Crystal & Symmetry & System & Method & Result & experimental value \\
\hline
trigonal NaLiZnTe2 & P3m1 & biaxial ε∥ = +1.5%, (0001) plane & r²SCAN & mean electron mass 0.14 m_e & - \\
monoclinic C7H8Cl2O4 & C2 & external pressure of 4 GPa & HSE06+D3 & volume 9.3 Å³/atom & C7H8Cl2O4 (C2) at ambient pressure: volume = 11.42 Å³/atom (100 K, diffraction) \\
orthorhombic ZrMoSi & Pnma & - & r²SCAN & lattice constant a 6.993 Å; lattice constant b 3.520 Å; lattice constant c 8.219 Å; density 7.068 g/cm³; mean distance to the nearest neighbour 2.598 Å; shortest distance from Mo to another atom 2.523 Å & - \\
Zn2Hg2SSe3 & R3m & - & PET-MAD-S 1.6 (machine-learned potential) & lowest optical phonon at the zone centre (negative if imaginary) 17.44 cm⁻¹ & - \\